DFT results

Formula  Space group  System  Functional  Result  experimental value
soluble anhydrite (CaSO$_{4}$)  No. 180  -  DFT (PBEsol)  a 6.961 Å; unit-cell parameter c 6.249 Å; density ρ 2.586 g/cm^3; mean NN distance 1.630 Å  a = 6.969, c = 6.303 Å (diffraction), density = 2.5 g/cm³ (α-anhydrite III)
Al4As3Sb  Cm  +4.5% biaxial strain in the (010) plane, other dimensions held  DFT (LDA)  electron effective mass m* 0.08 m0  -
NaNbS$_{2}$  No. 194  -2.25% (0001) biaxial strain, out-of-plane dimension fixed  DFT (PBE)  mean NN distance 2.556 Å; shortest Na–neighbor distance in the first coordination shell 2.762 Å; d$_{max}$ from Na to its first coordination shell 2.762 Å  -
AlTaO$_{4}$  No. 65  +3.6% shear deformation between [100] and [001]  HSE06@PBE  calculated lowest direct bandgap 3.738 eV  -
ZrTi$_{3}$Nb$_{2}$N$_{6}$  No. 123  under uniaxial strain of +1.5% in the [100] direction  DFT (r2SCAN)  volume per atom 10.5 Å^3/atom  -
TiGe$_{2}$  No. 139  -  MACE-MPA-0 (machine-learned potential)  formation energy from the elements -0.29 eV atom⁻¹  -
Sr$_{2}$Si  No. 62  -  PBE0@PBE  calculated bandgap 1.40 eV  -
CoPd$_{3}$Ni$_{2}$Si$_{3}$  No. 156  -  DFT (PBEsol)  volume per atom 13.8 Å^3/atom  -